Calculations on Cr4AlCuSe8 (No. 216) with r2SCAN yield a ΔH_f of -0.8 eV/atom.
Calculations on Mg4Te3Se (No. 160) with r²SCAN+rVV10 yield a ΔH_f of -1.1 eV/atom.
Calculations on Pd3YS4 (No. 223) with r2SCAN yield a ΔH_f of -1.0 eV/atom.
With r²SCAN+U, we obtain for RhCrGeO6 (No. 102) a ΔH_f of -1.7 eV/atom.
Calculations on MgSrH4 (No. 36) with r2SCAN yield a ΔH_f of -0.5 eV/atom.
Experiment gives SnO (P4/nmm) a formation enthalpy of -285.8 kJ/mol (298 K, Barin thermochemical tables). Calculations on SnO (Pmn21) with r²SCAN+rVV10 yield a ΔH_f of -1.3 eV/atom.
Calculations on Pd2YB2C (No. 139) with r2SCAN yield a ΔH_f of -0.6 eV/atom.
Calculations on Ga2LiKCs4F12 (No. 166) with r2SCAN yield a ΔH_f of -3.1 eV/atom.
With r²SCAN+U, we obtain for Fe3MnO5 (No. 63) a ΔH_f of -1.7 eV/atom.
When Bi6GeTe10 (R-3m) is measured, the formation enthalpy is -312.8 kJ/mol, or -0.1907 eV/atom (powder, 298 K, EMF of concentration cells). With r²SCAN+rVV10, we obtain for Bi6GeTe10 (R-3m) a ΔH_f of -0.2 eV/atom.
Calculations on VSrF6 (No. 2) with r²SCAN+U yield a ΔH_f of -3.5 eV/atom.
With r2SCAN, we obtain for delafossite TaCuN2 (No. 166) a ΔH_f of -0.7 eV/atom.